Calculations on CuZnAuSiTe4 (I-4) with hybrid DFT (HSE06) yield an E_form of -0.26 eV per atom.
Calculations on Pt2ZnH (I-4m2) with DFT (r2SCAN) yield an E_form of -0.25 eV per atom.
With r²SCAN+U, we obtain for Sr3Cu26O16 (R32) an E_form of -0.88 eV per atom.
Calculations on SnAs3 (Pnnm) with DFT (r2SCAN) yield an E_form of -0.01 eV per atom.
With DFT (r2SCAN), we obtain for MgBeBN (P-3m1) an E_form of -0.78 eV per atom.
With DFT (r2SCAN), we obtain for Ti3SnN (Cmcm) an E_form of -1.08 eV per atom.
Calculations on Ba3Nb4O12 (Im-3m) with r²SCAN+rVV10 yield an E_form of -3.17 eV per atom.
Calculations on ReMn2CuSi5 (Imm2) with DFT (r2SCAN) yield an E_form of -0.22 eV per atom.
Calculations on Mg2InSbTe2 (P3m1) with r²SCAN+rVV10 yield an E_form of -0.71 eV per atom.
Calculations on Lu2Sc2Te3Se2S2 (P-1) with r²SCANh yield an E_form of -1.73 eV per atom.
Calculations on Li2Ta3S6 (P6_3/mcm) with DFT (r2SCAN) yield an E_form of -1.42 eV per atom.
With HSE06+D3, we obtain for MoS2 (P-6m2) an E_form of -0.93 eV per atom. As measured, MoS2 (P63/mmc) has a formation enthalpy of -276.1 kJ/mol, or -0.9539 eV/atom (single crystal, 298 K).
Calculations on Lu2CrSbO7 (P4_122) with r²SCAN+U yield an E_form of -2.94 eV per atom.
With DFT (r2SCAN), we obtain for La3RuN4S (Pnma) an E_form of -1.25 eV per atom.
Calculations on Cd4Mn5Te9 (I-4m2) with r²SCAN+rVV10 yield an E_form of -0.53 eV per atom.
Calculations on Cs2Te (P4_2/mnm) with DFT (r2SCAN) yield an E_form of -1.12 eV per atom. As measured, Cs2Te (Pnma) has a formation enthalpy of -363 kJ/mol (at 298.15 K, by solution calorimetry).
With DFT (r2SCAN), we obtain for CoPtSi (Pnma) an E_form of -0.47 eV per atom.
Calculations on AgBi3 (Imm2) with r²SCAN+rVV10 yield an E_form of 0.16 eV per atom.
Calculations on Re6RuOs (P-3m1) with DFT (r2SCAN) yield an E_form of -0.06 eV per atom.
Calculations on TaWC (P3m1) with DFT (r2SCAN) yield an E_form of -0.36 eV per atom.
With DFT (r2SCAN), we obtain for KNa4(CN2)2(N3) (C2/m) an E_form of -0.48 eV per atom.
With DFT (r2SCAN), we obtain for Mg4HfN4 (P-43m) an E_form of -0.93 eV per atom.
Calculations on HT-LiCoO2 with r²SCAN+U yield an E_form of -1.70 eV per atom. When LiCoO2 (R-3m) is measured, the formation enthalpy is -679.6 kJ/mol, or -1.761 eV/atom (powder, 300 K).
With DFT (r2SCAN), we obtain for Ti2VMn5Co4Ge4 (P-42m) an E_form of -0.23 eV per atom.
Calculations on Li3In3Ge2 (P6_3/mcm) with DFT (r2SCAN) yield an E_form of -0.12 eV per atom.
With r²SCAN+rVV10, we obtain for BaBe2As2 (I4/mmm) an E_form of -0.80 eV per atom.
Calculations on Sc2PtZn (Fm-3m) with DFT (r2SCAN) yield an E_form of -0.89 eV per atom.
Calculations on CaScAsF2 (P6_3mc) with DFT (r2SCAN) yield an E_form of -2.95 eV per atom.
With DFT (r2SCAN), we obtain for Li10Pd2Au3 (P6/mmm) an E_form of -0.42 eV per atom.
Calculations on Cd4BeSe5 (I-4) with r²SCAN+rVV10 yield an E_form of -0.76 eV per atom.
With r²SCAN+U, we obtain for VSiO(PO4)2 (P4/ncc) an E_form of -2.61 eV per atom.
With DFT (r2SCAN), we obtain for La2PdO4 (Cmce) an E_form of -2.84 eV per atom.